Calculations on orthorhombic N4Ti3Zr in Cmmm, orthorhombic with DFT-PBEsol yield a density of electronic states g(E) within roughly 0.2 eV on either side of the Fermi level of 0.420 states/eV per atom.
With MACE-MPA-0 (machine-learned potential), we obtain for rhombohedral O3RuTi in R3c, rhombohedral (+2% uniaxial strain along [0001]) a V/N of 10.4 A^3/atom.
With PBE+U, we obtain for orthorhombic BaMn2O6Tm in Pmn21, orthorhombic a formation energy of -2.69 eV per atom.
Calculations on wurtzite GaP in P63mc (at 1.5 GPa) with DFT-HSE06 yield a calculated E_g of 2.20 eV. In the lab, GaP (P63mc) shows a band gap of 2.19 eV (nanostructure, film, 10 K, photoluminescence excitation).
With DFT-PBE, we obtain for orthorhombic CCd3Se in Pmmm, orthorhombic a density of electronic states g(E) within roughly 0.2 eV on either side of the Fermi level of 0.114 states/eV per atom.
With DFT-PBEsol, we obtain for tetragonal Ba2FeMnO6 in P4/mmm, tetragonal a unit-cell edge length a of 3.887 Å, a c-axis lattice parameter of 7.773 Å, a calculated density of 6.808 g/cc, an average distance from each atom to its closest neighbor of 2.100 Å, a shortest Ba–neighbor distance in the first coordination shell of 2.747 Å and a longest Ba bond length in the first coordination shell of 2.750 Å.
Calculations on cubic CoW3 in Fm-3m, cubic with DFT (LDA) yield a V/N of 14.1 A^3/atom.
Calculations on trigonal magnesium orthotitanate (Mg2TiO4) in P-3m1, trigonal with MACE-MPA-0 (machine-learned potential) yield a formation energy of -2.94 eV per atom. In the lab, Mg2TiO4 (Fd-3m) shows a formation enthalpy of -2164 kJ/mol (298 K).
Calculations on trigonal CaLi2O4Sn in P-3m1, trigonal with PBE+D3(BJ) (remark: doubtful) yield a density of electronic states g(E) within roughly 0.2 eV on either side of the Fermi level of 0.154 states/eV per atom.
Calculations on monoclinic O2SnZn in Pm, monoclinic with rev-vdW-DF2 yield an electron effective mass m* of 0.42 mₑ.
With DFT-PBEsol, we obtain for orthorhombic zinc metasilicate (ZnSiO3) in Imm2, orthorhombic (-2% biaxial strain in the (010) plane) an electron effective mass m* of 0.36 mₑ.
Calculations on orthorhombic Au2P2Pb in Cmcm, orthorhombic with DFT-PBE yield a density of electronic states g(E) within roughly 0.2 eV on either side of the Fermi level of 0.326 states/eV per atom.
Calculations on W2MoSi6 in C2/m (+1% biaxial strain in the (001) plane, other dimensions held) with DFT-PBEsol yield an E_strain of 4.604 meV per atom and a mean in-plane stress σ_∥ (positive = tensile) of 5.510 GPa.
Calculations on Cu2O in Pn-3m (+3% uniaxial strain along [111], other dimensions held) with DFT-PBEsol yield a calculated minimum direct band gap of 0.435 eV. Experimentally, unstrained Cu2O (cuprite, Pn-3m) has a band gap of 2.2 eV.
Calculations on orthorhombic NbO8Ti2V in Immm, orthorhombic (-0.8% biaxial strain in the (010) plane) with DFT-PBEsol yield a V/N of 10.4 A^3/atom.
Calculations on monoclinic Al2GaN3 in Cm, monoclinic with DFT (LDA) yield a hole effective mass (harmonic mean over directions) of 0.651 mₑ.
Calculations on monoclinic CGe3Si3Ta in Cm, monoclinic with GFN1-xTB (tight binding) yield a density of electronic states g(E) within roughly 0.2 eV on either side of the Fermi level of 0.748 states/eV per atom, a G_VRH of 20.46 GPa and a Young's modulus E in the Hill approximation of 56.74 GPa.
With MS2, we obtain for cubic potassium fluoride (KF) in Fm-3m, cubic (at 4 GPa) an electron effective mass m* of 0.53 mₑ.
With DFT-r2SCAN, we obtain for rhombohedral CoNiO6Ti2 in R3, rhombohedral (+3.6% uniaxial strain along [0001]) (remark: not the ground state) a V/N of 10.3 A^3/atom.
Calculations on an atomically thin sheet of S3SeSnTa (+2% biaxial strain in its plane) with DFT-PBEsol (remark: doubtful) yield an E_vac − E_F of 5.44 eV.
With GFN1-xTB (tight binding), we obtain for trigonal GaInN2 in P3m1, trigonal (-1.5% uniaxial strain along [1-100]) an E_strain of 1.077 meV per atom and a uniaxial tensile stress (negative in compression) of -1.560 GPa.
Calculations on tetragonal Cl4MgZn in P-4m2, tetragonal (+2% uniaxial strain along [110]) with PET-MAD-S 1.6+D3(BJ) (machine-learned potential) yield a V/N of 24.6 A^3/atom.
With DFT-PBEsol, we obtain for orthorhombic Si8Ti7Zr in Pmmm, orthorhombic a formation energy of -0.61 eV per atom.
With HSE06@PBE, we obtain for theta-aluminum oxide a calculated minimum direct band gap of 6.804 eV. Experimentally, Al2O3 (R-3c) has a band gap of 9.0 eV.
Calculations on MnP-type platinum monogermanide with DFT-PBEsol yield a density of electronic states g(E) within roughly 0.2 eV on either side of the Fermi level of 0.262 states/eV per atom.
Calculations on W4S5Se3 in Pm (Pm order with 25% unlike pairs) with DFT-PBEsol (remark: doubtful: it includes the strain energy of another functional's geometry) yield an E_rel (reference: Pm ordering, 45% unlike pairs) of 4.406 meV per atom.
With DFT-PBE, we obtain for trigonal MnO2Zn in P3m1, trigonal (-1.5% biaxial strain in the (0001) plane) a density of electronic states g(E) within roughly 0.2 eV on either side of the Fermi level of 0.084 states/eV per atom, a spin polarization near E_F of 77.16 % and a maximum atom-resolved spin moment of 4.501 μB.
Calculations on γ′-Co3Nb (-3% biaxial strain in the (001) plane) with DFT-PBEsol yield a V/N of 11.2 A^3/atom.
Calculations on 10H-zinc sulphide (+3% uniaxial strain along [0001]) with DFT (LDA) yield a V/N of 19.3 A^3/atom. In the lab, unstrained ZnS (10-layer polytype, P63mc) shows a volume of 19.76 Å³/atom (diffraction).
Calculations on orthorhombic GeO8Si2Sn in Imm2, orthorhombic with AM05 (remark: doubtful: it includes the strain energy of another functional's geometry) yield a formation energy of -1.98 eV per atom.
Calculations on trigonal AlGa2InO6 in P-3m1, trigonal with DFT-r2SCAN yield a calculated E_g of 2.83 eV.
With CHGNet 0.3.0+D3(BJ) (machine-learned potential), we obtain for tetragonal KLaO6Sn2 in P4/mmm, tetragonal (+2% uniaxial strain along [001], other dimensions held) an E_strain of 4.055 meV per atom and a uniaxial tensile stress (negative in compression) of 4.638 GPa.